| Compound | Symmetry | System | observed | Method | Mean atomic volume [A^3/atom] |
|---|---|---|---|---|---|
| hexagonal NbHf₂B₆ | No. 191 | - | - | SCAN | 9.6 |
| PdCu4 | Immm | - | PdCu4 (P42/m): volume = 12.44 Å³/atom (diffraction) | DFT (r2SCAN) | 12.2 |
| tetragonal Cu₂Ag₂Co | No. 139 | biaxial ε∥ = +2%, (001) plane | - | PET-OMat-S (machine-learned potential) | 14.1 |
| trigonal Ga₂NbZr₃C₂ | No. 156 | - | - | MACE-MPA-0 (machine-learned potential) | 16.4 |
| hexagonal Co₆HfGe₆ | No. 191 | - | - | DFT-PBEsol | 12.7 |
| tetragonal RuNiLaGe₂ | No. 129 | - | - | DFT (r2SCAN) | 17.8 |
| monoclinic rubidium tetrachloroaurate | No. 14 | - | RbAuCl4 (C2/c): volume = 29.33 Å³/atom (diffraction) | DFT (r2SCAN) | 30.4 |
| monoclinic Tl₄SrBaS₄ | No. 10 | - | - | r2SCAN+rVV10 | 29.9 |
| SbTlF6 | R-3 | - | - | PET-MAD-S 1.6 (machine-learned potential) | 18.1 |
| tetragonal Pb₅CoGd | No. 123 | - | - | HISS | 27.3 |
| tetragonal GaZn₂PN₄ | No. 82 | - | - | DFT (r2SCAN) | 10.6 |
| tetragonal In₃Hg₂Ag₃Se₈ | No. 81 | - | - | DFT (r2SCAN) | 28.4 |
| cubic Ni₇V | No. 225 | - | - | MACE-MPA-0 (machine-learned potential) | 11.1 |
| cubic TaYMgBaO₆ | No. 216 | - | - | SevenNet-l3i5 (machine-learned potential) | 13.1 |
| orthorhombic Sc₃GaN₄ | No. 44 | - | - | DFT (r2SCAN) | 12.9 |
| orthorhombic Cu₃RuNi | No. 44 | - | - | hybrid DFT (HSE06) | 11.9 |
| monoclinic C₂H₆Cu | No. 14 | - | - | HSE06+D3(BJ) | 7.5 |
| tetragonal rubidium lead trichloride | No. 140 | - | - | WC | 33.7 |
| monoclinic C₂₂H₁₈N₄O₆S₂ | No. 14 | +0.5% [100] uniaxial strain | unstrained C22H18N4O6S2 (P21/c): volume = 9.99 Å³/atom (123 K, diffraction) | r2SCAN+D3(BJ) | 9.8 |
| tetragonal NiFe₂Mn₃ | No. 139 | - | - | DFT-PBEsol | 11.0 |
| triclinic C₈H₂₆Ga₂N₄ | No. 2 | - | volume = 9.65 Å³/atom (213 K, diffraction) | r2SCAN+rVV10 | 8.2 |
| Heusler AlCo₂Ta | - | - | - | DFT-PBEsol | 12.8 |
| orthorhombic C₂H₆ISb | No. 61 | - | - | optB88-vdW | 15.0 |
| Cd3Mg3Se2Te4 | Cm | - | - | SevenNet-l3i5 (machine-learned potential) | 33.1 |